Simulation summary

C5H5ClIP (P21/m)
functional: DFT (LDA)
remark: doubtful: it includes the strain energy of another functional's geometry
energy of formation: 0.00 eV/atom

Ag3CeAs2 (P-3m1)
functional: rMS-RPBEl
energy of formation: -0.46 eV/atom

Al6Ru2Ta (Fmmm)
functional: DFT-PBEsol
energy of formation: -0.35 eV/atom

ordered Cd0.2Zn0.8Se (I-4m2)
functional: DFT-HSE06
energy of formation: -0.84 eV/atom

Sn3GeSi2 (C222)
functional: DFT-PBEsol
remark: doubtful: it relaxed to a cell whose proportions differ from the given one's by over 8%
energy of formation: 0.11 eV/atom

IrTi2Si2 (P4/mbm)
functional: DFT (LDA)
energy of formation: -0.98 eV/atom

Ge6SnSSe6 (R3m)
functional: DFT (LDA)
remark: doubtful: it includes the strain energy of another functional's geometry
energy of formation: -0.25 eV/atom

Mo2ZrSe4Te2 (Cm)
functional: DFT-r2SCAN
remark: doubtful: it includes the strain energy of another functional's geometry
energy of formation: -0.73 eV/atom

YLi2NaP2 (P-3m1)
functional: DFT-r2SCAN
energy of formation: -1.09 eV/atom

Co6TiTa (Pmm2)
functional: MACE-MPA-0 (machine-learned potential)
energy of formation: -0.18 eV/atom

ordered Sn0.5Si6.5Pb (P-42m)
functional: PET-MAD-S 1.6 (machine-learned potential)
energy of formation: 0.20 eV/atom

Pt2Se3 (R-3m)
functional: DFT (LDA)
remark: doubtful: it includes the strain energy of another functional's geometry
energy of formation: -0.23 eV/atom

Sn3Ag2Sr (P6/mmm)
functional: DFT-r2SCAN
energy of formation: -0.21 eV/atom

ordered Sn1.5Si1.5P4 (Pm)
functional: DFT-PBEsol
energy of formation: 0.13 eV/atom

TiPtSe2Te2 (P3m1)
functional: HSE06+D3(BJ)
remark: doubtful: it includes the strain energy of another functional's geometry
energy of formation: -0.70 eV/atom

chalcopyrite copper indium sulfide (I-42d)
functional: DFT (LDA)
remark: doubtful: it includes the strain energy of another functional's geometry
energy of formation: -0.59 eV/atom
experiment: formation enthalpy = -221.7 kJ/mol

Mg2SnPbSe4 (R3m)
functional: DFT-r2SCAN
energy of formation: -0.95 eV/atom

Al4BN4P (R3m)
functional: DFT-r2SCAN
energy of formation: -0.91 eV/atom

TiZnCu2S2Se2 (Aem2)
functional: DFT-PBEsol
energy of formation: -0.60 eV/atom

Ni3Mn2 (R-3m)
functional: DFT-PBEsol
remark: doubtful: the run may have ended in a false, metastable or unconverged electronic or spin state
energy of formation: 0.01 eV/atom

ordered CdSn0.5Ge0.5P2 (Aem2)
functional: PET-OMat-S+D3(BJ) (machine-learned potential)
energy of formation: -0.05 eV/atom

Bi8PdZnRh2 (I4/mmm)
functional: PET-OMat-S (machine-learned potential)
energy of formation: -0.11 eV/atom

HfRhSn (Pnma)
functional: DFT-PBEsol
energy of formation: -0.64 eV/atom

Zn3Pb2S4Se (R3m)
functional: DFT (LDA)
remark: doubtful: it includes the strain energy of another functional's geometry
energy of formation: -0.63 eV/atom

Rb2Ge2Se5 (P21/c)
functional: DFT-r2SCAN
energy of formation: -0.83 eV/atom

ordered Mg0.2Hg0.8S (P3m1), ordered, space group P3m1, 20% unlike pairs
functional: SevenNet-0+D3(BJ) (machine-learned potential)
energy of formation: -0.45 eV/atom

Cu3Mn2Zr (P4/mmm)
functional: MACE-MPA-0 (machine-learned potential)
energy of formation: 0.07 eV/atom

NbWAl6 (C2/m)
functional: rev-vdW-DF2
remark: doubtful: it includes the strain energy of another functional's geometry
energy of formation: -0.27 eV/atom

Sr3V2O8 (strontium orthovanadate) (C2)
functional: DFT-r2SCAN
remark: doubtful: it includes the strain energy of another functional's geometry
energy of formation: -3.15 eV/atom

Cd2Mg2SeTe3 (P3m1)
functional: DFT-HSE06
energy of formation: -0.87 eV/atom

C4H9Cl2F3O3PTeSb (P21/c)
functional: MS-PBEl
remark: doubtful: it includes the strain energy of another functional's geometry
energy of formation: -0.60 eV/atom

ordered PbS0.625Se0.125Te0.25 (P2/m)
functional: DFT-PBEsol
energy of formation: -0.48 eV/atom